Computed values

When trigonal Se (+3% uniaxial deformation along [0001]) is calculated with LDA (remark: doubtful: it relaxed to a cell whose proportions differ from the given one's by over 8%), the energy relative to the unstrained structure is 5.092 meV per atom and the uniaxial stress (+ tensile, − compressive) is 2.436 GPa.

Experiment gives unstrained HgTe (phase not stated) a band gap of 0.0 eV (zero-gap material). When HgTe [P3221] (+2.4% shear strain between [11-20] and [0001]) is calculated with PBEsol+D3(BJ), the calculated bandgap energy is 0.19 eV.

When orthorhombic barium tin oxide (BaSnO₃) [Pnma] is calculated with HSE06 (remark: doubtful: it relaxed to a cell whose proportions differ from the given one's by over 8%), the E_f is -2.13 eV per atom.

We ran PET-OMAD-S (machine-learned potential) on tetragonal Cu₂GaBSe₄ [I-4] and found that its shear sound speed (polycrystalline) is 2.495 km/s and its ΘD (elastic) is 311.5 K.

Experimentally, SrSi2 (P4332) has a Debye temperature of 380 K (polycrystal, from elastic constants, quoted from Hashimoto et al.). We ran PBEsol on alpha-SrSi₂ and found that its Poisson's ratio (Hill) is 0.283, its speed of sound (longitudinal, polycrystalline) is 5.508 km/s, its shear sound speed (polycrystalline) is 3.029 km/s and its ΘD (elastic) is 354.4 K.

When kesterite CuAgZnSnS₄ is calculated with rSCAN (remark: doubtful: it includes the strain energy of another functional's geometry), the E_f is -0.54 eV per atom.

We ran PBEsol on rhombohedral InCu₂Sn₄ intermetallic [R-3m] (-2% (11-20) biaxial strain) and found that its cell volume per atom is 22.1 Å^3/atom.

We ran r²SCAN+D3(BJ) on monoclinic Mo₃SSe₄Te [Cm] (-3.6% (100) biaxial strain) (remark: without LO-TO splitting) and found that its highest optical phonon frequency at Γ is 410 cm⁻¹.

We ran AM05 on tetragonal VIr₂Zn intermetallic [P4/mmm] (at a pressure of 2 GPa) and found that its electronic DOS in a window of about ±0.2 eV centered on the Fermi energy is 0.743 states/eV per atom and its mean Fermi velocity ⟨vF⟩ is 5.091 10⁵ m/s.

When wurtzite CdTe [P63mc] (-0.5% uniaxial strain along [0001]) is calculated with HSE06, the average lateral strain is 0.139 %.

We ran r2SCAN on tetragonal silver germanide (Ag₈Ge) [I4/mmm] and found that its E_f is 0.06 eV per atom.

We ran r²SCANh on TlCdRhF6 [P312] and found that its calculated minimum vertical band gap is 3.714 eV.

When trigonal Hf₂ZrS₂Se₄ [P3m1] is calculated with r²SCAN+D3(BJ), the harmonic average of the effective mass of holes over crystal directions is 0.290 mₑ.

We ran r²SCAN+SOC on monoclinic In₃Ga₃Sb₂P₄ [Cm] (remark: doubtful: it includes the strain energy of another functional's geometry) and found that its E_f is -0.30 eV per atom.

We ran HSE06 on rhombohedral ordered W₀.₅Mo₀.₅O₃ [R3m] (+1% uniaxial deformation along [0001]) and found that its cell volume per atom is 14.0 Å^3/atom.

When hexagonal barium magnesium selenide (BaMgSe₂) [P6₃/mmc] is calculated with HSE06, the calculated minimum vertical band gap is 2.587 eV.

Experiment gives unstrained Ga2S3 (α) an optical gap of 3.42 eV (77 K). We ran LDA on hexagonal Ga₂S₃ [P6₁] (+2% (11-20) biaxial strain) and found that its calculated bandgap energy is 1.54 eV.

When LiLa2AuO2Se2 [P-4m2] is calculated with LDA (remark: doubtful), the one-third of the trace of the high-frequency dielectric tensor is 7.988 and the isotropically averaged refractive index n(λ → ∞) is 2.826.

In the lab, BN (F-43m) at ambient pressure shows a volume of 5.91 Å³/atom (diffraction). When hexagonal BN [P-6m2] (at a pressure of 4.5 GPa) is calculated with rev-vdW-DF2, the cell volume per atom is 8.1 Å^3/atom.

We ran HSE06 on tetragonal Mn₂FeCoAl₈ intermetallic [I4/mmm] and found that its electronic DOS in a window of about ±0.4 eV centered on the Fermi energy is 0.177 states/eV per atom, its spin polarization ratio near the Fermi energy is -35.82 % and its maximum local spin moment is 1.391 μB.

We ran PBEsol on monoclinic Sn₃Si₄Ge₂C₃ [Cm] and found that its cell volume per atom is 18.4 Å^3/atom.

We ran SevenNet-l3i5 (machine-learned potential) on LaRhAs [I41md] and found that its lowest zone-center optical phonon frequency (negative if imaginary) is 31.34 cm⁻¹.

When tetragonal barium mercury phosphide (Ba₂HgP₂) [I4/mmm] is calculated with PET-OMat-S (machine-learned potential), the elastic tensor component C44 is 1.93 GPa and the Poisson's ratio (Hill) is 0.338.

We ran HISS on tetragonal lead tin titanium oxide (Pb₃SnTi₂O₉) [P4mm] and found that its calculated minimum vertical band gap is 4.154 eV and its harmonic average of the effective mass of holes over crystal directions is 0.596 mₑ.

When La3FeBi [R3m] is calculated with HSEsol+SOC, the calculated bandgap energy is 0.00 eV.

When hexagonal Pt₃Au intermetallic [P-6m2] is calculated with r2SCAN, the E_f is 0.05 eV per atom.

We ran PBEsol on C54 TiSi₂ (+0.8% (100) biaxial strain) and found that its electron-phonon mass enhancement parameter λ is 0.277 and its electron mean free path (EMFP) at 300 K is 11.82 nm.

We ran HSE06+BSE on rhombohedral rubidium magnesium hydride (RbMgH₃) [R-3m] and found that its binding energy E_bind of the lowest momentum-direct exciton is 0.581 eV and its refractive index at 589 nm including excitonic effects is 2.038.

When orthorhombic RuPt intermetallic [Pmma] is calculated with r²SCAN+rVV10, the electronic DOS in a window of about ±0.2 eV centered on the Fermi energy is 1.501 states/eV per atom and the mean Fermi velocity ⟨vF⟩ is 3.165 10⁵ m/s.

When SnSe2 (P-3m1) is measured, the formation enthalpy is -124.7 kJ/mol (298 K). We ran LDA on rhombohedral tin selenide (SnSe₂) [R-3m] (remark: doubtful: it relaxed to a cell whose proportions differ from the given one's by over 8%) and found that its E_f is -0.35 eV per atom.

When orthorhombic gallium aluminum phosphide (Ga₅AlP₆) [C222] is calculated with HSE06, the E_f is -0.55 eV per atom.

We ran PBEsol on In3Ge2Bi2 [C2/m] and found that its E_f is 0.12 eV per atom.